DFT results

crystal	space group	system	method	cell volume per atom [Å3/atom]	experiment
HfZr2CN2	P-3m1	-	PET-OMat-S (machine-learned potential)	12.3	-
elemental silver	Fm-3m	at 2 GPa	PET-OMat-S (machine-learned potential)	17.5	Ag (Fm-3m) at ambient pressure: volume = 17.06 Å³/atom (diffraction)
La2TiGaO6	P4/mmm	at 10 GPa	DFT-PBEsol	11.2	-
KLaHf2O6	Fm-3m	-	MACE-MPA-0 (machine-learned potential)	14.0	-
HfZrNbN3	P-3m1	-1.5% (0001) biaxial strain	DFT-PBEsol	11.0	-
GeSiSb2O	Cc	uniaxial [001] strain of -2%	DFT-PBEsol	22.8	-
GeBi3SbTe7	P3m1	at 4 GPa	rev-vdW-DF2	30.2	-
Zn2SeTe	P3m1	-1.2% uniaxial strain along [0001]	PET-OMat-S+D3(BJ) (machine-learned potential)	25.3	-